Q: What does GGA-PBEsol give for orthorhombic Ni8Al2P (space group Immm)?
A: The volume is 11 Å³/atom.

Task: estimate the GGA-PBEsol result for trigonal Cd2Zn4S5Se (space group P3m1).
Answer: volume 22 Å³/atom

Task: estimate the r2SCAN+D3(BJ) result for triclinic C3H5NTe2 (space group P-1).
Answer: volume 15 Å³/atom

In experiments on BaTiO3 (Pm-3m), the volume is 12.89 Å³/atom (diffraction).
Task: estimate the HISS result for cubic BaTiO3 (space group Pm-3m).
Answer: volume 12 Å³/atom

Q: What does CAM-B3LYP+SOC give for trigonal CdMg3Zn4Se8 (space group P3m1)?
A: The volume is 25 Å³/atom.

Q: What does GGA-PBEsol give for rhombohedral W2CoAl3 (space group R-3m)?
A: The volume is 14 Å³/atom.

Task: estimate the r2SCAN+D3(BJ) result for BeCu2SiS4 (space group I-42m).
Answer: volume 16 Å³/atom

Q: What does MACE-MPA-0 (machine-learned potential) give for rhombohedral Zr3Ta4C7 (space group R3m) (-4.5% biaxial strain in the (0001) plane)?
A: The volume is 11 Å³/atom.